Simulation summary

InAl2BN4 (P-42m) (+1% biaxial strain in the (001) plane) was studied in DFT (r2SCAN), where its strain normal to the (001) plane equals -1.004 %.
MgZrRuAg (P4mm) was studied in rSCAN, where its volume equals 17.9 Å³/atom.
Cd4SSe2Te (R3m) was studied in DFT (PBEsol), where its calculated band gap equals 0.00 eV.
Hf2Ti2O (P4/mmm) (+1% uniaxial strain along [110]) was studied in PET-OMAD-S (machine-learned potential) (remark: without LO-TO splitting), where its highest zone-center phonon equals 488 cm-1.
Ag4ICl3 (Pm-3m) was studied in PET-OMAD-S (machine-learned potential), where its shear modulus (Hill average) equals 9.58 GPa, its Young's modulus (Hill average) equals 27.05 GPa, its highest zone-centre vibration of the computed cell equals 162.9 cm⁻¹, its Poisson's ratio (Hill average) equals 0.411, its longitudinal speed of sound in a polycrystal equals 3.194 km/s and its transverse speed of sound in a polycrystal equals 1.238 km/s.
Within PET-OMat-S (machine-learned potential), TiMoSiC3 (P3m1) is found to have a lowest optical phonon at the zone centre (negative if imaginary) of 56.27 cm⁻¹.
Measurements on Ca2AuN (Cmcm) find a volume of 19.89 Å³/atom (diffraction). Ca2AuN (R-3m) was studied in hybrid DFT (HSE06), where its volume equals 20.5 Å³/atom.
Hf2AgGa (Fm-3m) was studied in rMS-RPBEl, where its density of states within about 0.2 eV of the Fermi level equals 0.406 states/eV per atom and its mean Fermi velocity equals 2.502 10⁵ m/s.
W4V2CN5 (P3m1) (on the lattice of Nb4V2CN5) was studied in DFT (r2SCAN), where its density of states within about 0.4 eV of the Fermi level equals 0.561 states/eV per atom.
RaTe2 (C2/c) was studied in DFT (r2SCAN) (remark: doubtful), where its static dielectric constant equals 13.8.
Ba6SSe3Te2 (C2/m) was studied in vdW-DF-C09 (remark: doubtful: it includes the strain energy of another functional's geometry), where its formation energy equals -2.16 eV/atom.
Within HISS+SOC, Ca2Mg2PAsI2 (P2/m) (remark: doubtful: the cell and its end members may not have kept one structure) is found to have an energy of mixing from Ca4PAsI2 and Mg4PAsI2 in the P2/m structure of -4.941 meV/atom.
YInCu2O4 (P2/m) was studied in hybrid DFT (HSE06), where its calculated band gap equals 2.61 eV.
Within WC, Sr2ZnTe2F2 (P-4m2) is found to have a lowest optical phonon at the zone centre (negative if imaginary) of 61.15 cm⁻¹.
Within PBEsol+U+SOC, half-Heusler DyPdBi (remark: not the ground state) is found to have a density of states within about 0.2 eV of the Fermi level of 0.057 states/eV per atom, a largest spin moment on one atom of 4.891 μB and a largest orbital moment on one atom, in size of 2.199 μB.
InAl3Sb4 (P3m1) was studied in hybrid DFT (HSE06), where its lattice constant a equals 4.414 Å, its lattice constant c equals 14.55 Å, its density equals 4.618 g/cm³, its mean distance to the nearest neighbour equals 2.692 Å, its shortest distance from In to its first shell of neighbours equals 2.767 Å and its longest distance from In to its first shell of neighbours equals 2.827 Å.
Ag2ZnSiO4 (Pc) (-1.5% biaxial strain in the (001) plane) was studied in hybrid DFT (HSE06), where its calculated smallest direct gap equals 2.364 eV, its energy relative to the unstrained cell equals 2.052 meV/atom and its mean in-plane stress, positive in tension equals -1.620 GPa.
In the lab, unstrained SrCu2O2 (tetragonal, I41/amd) shows a band gap of 3.3 eV (direct). SrCu2O2 (I41/amd) (+1% uniaxial strain along [001]) was studied in hybrid DFT (HSE06), where its calculated band gap equals 3.18 eV.
Within OFR2, NiCuAg3 (Cm) (at 16 GPa) is found to have a density of states within about 0.2 eV of the Fermi level of 0.388 states/eV per atom.
Within PET-MAD-S 1.6 (machine-learned potential), IrBiS (P213) is found to have a volume of 19.8 Å³/atom.
Ba2SSe (R-3m) (-1.6% uniaxial strain along [0001]) was studied in N12-SX, where its calculated smallest direct gap equals 3.230 eV.
Within PBEsol+DMFT, HfTiSi (I4/mmm) is found to have a largest lasting moment of a d shell in the paramagnet of 0.285 μB, a largest instantaneous moment of a d shell of 1.655 μB and a mass enhancement of the quasiparticles of 1.232.
Al3PAsSb (P3m1) was studied in hybrid DFT (HSE06), where its formation energy equals -0.49 eV/atom.
Within DFT-LDA, W2AuPd3 (Pmm2) (remark: doubtful: it includes the strain energy of another functional's geometry) is found to have a formation energy of -0.02 eV/atom.
Within DFT (r2SCAN), AgCu8 (I4/mmm) (remark: without LO-TO splitting) is found to have a highest zone-center phonon of 252 cm-1.
Ca2SnTe3 (Immm) (-1% uniaxial strain along [010]) was studied in DFT (r2SCAN), where its volume equals 32.5 Å³/atom.
PbBrI (R-3m) (-2% biaxial strain in the (0001) plane) was studied in rVV10, where its volume equals 38.4 Å³/atom.
Measurements on V3Ir (Pm-3n) find a volume of 13.70 Å³/atom (diffraction). Within r2SCAN+SOC, A15 V3Ir is found to have a volume of 13.4 Å³/atom.
Within r2SCAN+D3(BJ), Be2Zn4S2TeSe3 (C2) (remark: doubtful: it includes the strain energy of another functional's geometry) is found to have an energy of mixing from BeZn2SSe2 and BeZn2STe2 in the Imm2 structure of 8.252 meV/atom.
Within r2SCAN+rVV10, LaMnAsO6 (P312) is found to have a hole mass (harmonic mean over directions) of 2.321 m_e and a largest spin moment on one atom of 2.609 μB.
Ti8CO (Fm-3m) was studied in WC, where its volume equals 14.3 Å³/atom.
Measurements on MgSiN2 (Pna21) find a smallest direct gap of 6.35 eV (film, optical transmittance). orthorhombic MgSiN2 (-1.2% uniaxial strain along [100]) was studied in hybrid DFT (HSE06), where its calculated smallest direct gap equals 6.037 eV.